DFT results

Compound	Space group	experiment	Method	Volume [Å^3/atom]
GaB₃Sb₃P	R3m, rhombohedral	-	PBEsol	18.4
NaMgP	Cmc2₁, orthorhombic	-	MACE-MPA-0 (machine-learned potential)	24.9
zinc-blende GaN	F-43m	GaN (P63mc): volume = 11.52 Å³/atom (diffraction)	PBE	11.8
Lu2HgS4	Fd-3m	-	PBEsol	23.6
titanium dioxide	P3₂21, trigonal	TiO2 (P42/mnm): volume = 10.39 Å³/atom (diffraction)	PBEsol	19.7
HfTa₃	Cmmm, orthorhombic	-	PET-OMAD-S (machine-learned potential)	18.4
Ga3As2Sb	I-4m2	-	PBE	25.9
diamond cubic silicon	Fd3̄m, cubic	volume = 20.02 Å³/atom (300 K, diffraction)	r2SCAN	20.1
SnSi₃	P3m1, trigonal	-	PBEsol	23.3
Zr₃SiO₈	P4̄3m, cubic	-	MACE-MPA-0+D3(BJ) (machine-learned potential)	10.9
Li₃In	Fm3̄m, cubic	-	MACE-MPA-0 (machine-learned potential)	18.8
Zr₂NbN₃	P3̄m1, trigonal	-	PBEsol	11.3
ZrTiS4	Pc	-	PET-MAD-S 1.6 (machine-learned potential)	18.8
Y₂AgAuTi₄O₁₂	Pm, monoclinic	-	PBEsol	11.5
BaCaZr₂O₆	Fm3̄m, cubic	-	SCAN	14.3
HfZr₂WO₈	P4̄m2, tetragonal	-	LDA	10.3
Co₂NiSi₆	P3̄m1, trigonal	-	PET-OMat-S (machine-learned potential)	12.9
Si₂CGe	R3m, rhombohedral	-	PET-OMAD-S (machine-learned potential)	15.0
InAlGa₂S₆	Cm, monoclinic	-	PBEsol	20.1
PbAs₂O₆	P3̄1m, trigonal	-	PBE	13.2
ScAl₂InO₆	Cm, monoclinic	-	r2SCAN	11.1
RbPb₂AsBr₂	P6̄m2, hexagonal	-	PBEsol	32.5
Ta₃Se₃S	Cm, monoclinic	-	MACE-MPA-0 (machine-learned potential)	19.1
silica	P6₂22, hexagonal	volume = 13.23 Å³/atom (diffraction)	PBE+D3	13.8
PtAg₃Cu₄	R3m, rhombohedral	-	PBEsol	13.9
yttrium monoselenide	Immm, orthorhombic	YSe (Fm-3m): volume = 23.76 Å³/atom (diffraction)	PET-MAD-S 1.6 (machine-learned potential)	23.9
GdYGe₂	Amm2, orthorhombic	-	PBEsol	22.3
SnGeSi₂C₄	Pm, monoclinic	-	PBEsol	12.1
IClF6	Cm	-	PET-MAD-S 1.6+D3(BJ) (machine-learned potential)	15.6
silicon carbide	Cm, monoclinic	SiC (R3m): volume = 10.33 Å³/atom (diffraction)	r2SCAN	11.0
pyrite FeS2	Pa-3	volume = 13.25 Å³/atom (diffraction)	PET-OMat-S (machine-learned potential)	13.0
W2Si3Ge	Amm2	-	MACE-MPA-0 (machine-learned potential)	13.9